Simulation summary

Pt5PdCo6 in Immm, orthorhombic, +2.4% equibiaxial strain in (001) by PET-OMat-S (machine-learned potential) => atomic volume 13.7 Å3/atom
Ta5VPt2 in P-4m2, tetragonal by PBEsol => atomic volume 16.4 Å3/atom
LiBa4Ta3O12 in Im-3m, cubic by r2SCAN => atomic volume 13.9 Å3/atom [expt.: LiBa4Ta3O12 (P63mc): volume 13.91 Å³/atom (diffraction)]
Hf8Ru3Pd in P4/mmm, tetragonal by PBEsol => atomic volume 18.2 Å3/atom
K4HgP2 in R-3m, rhombohedral by vdW-DF-cx => atomic volume 34.1 Å3/atom [expt.: volume 35.78 Å³/atom (diffraction)]
LaCrCl2F4 in I4/mmm, tetragonal, FM spin arrangement by r²SCAN+rVV10 => atomic volume 22.7 Å3/atom
Fe3Pt12Al in P4/mmm, +1.5% biaxial strain in the (001) plane by MACE-MPA-0 (machine-learned potential) => atomic volume 15.2 Å3/atom
ZrTi2N3 in I4/mmm, tetragonal, under uniaxial strain of -0.75% in the [110] direction by PET-OMAD-S (machine-learned potential) => atomic volume 10.2 Å3/atom
LaMn12 in I4/mmm, tetragonal by PET-OMat-S (machine-learned potential) => atomic volume 12.8 Å3/atom
LaY4ScO9 in Cm by MACE-MPA-0 (machine-learned potential) => atomic volume 14.1 Å3/atom
ordered In0.5Al0.5Te in I4/mcm, tetragonal by TPSS => atomic volume 30.2 Å3/atom
vacancy-ordered double perovskite Cs2PtI6, -0.75% equibiaxial strain in (111) by PBEsol => atomic volume 39.5 Å3/atom [expt.: unstrained Cs2PtI6 (Fm-3m): volume 38.59 Å³/atom (diffraction)]
CF5NS2 in P-1, triclinic by PET-OMAD-S+D3(BJ) (machine-learned potential) => atomic volume 15.6 Å3/atom [expt.: volume 15.72 Å³/atom (diffraction)]
Ba3SSe2 in P-3m1 by r2SCAN => atomic volume 35.4 Å3/atom
La6GdSe8 in Fm-3m, cubic, -2.4% equibiaxial strain in (001) by r2SCAN => atomic volume 28.7 Å3/atom
wurtzite InAs by LDA => atomic volume 27.5 Å3/atom [expt.: InAs (F-43m): volume 27.79 Å³/atom (diffraction)]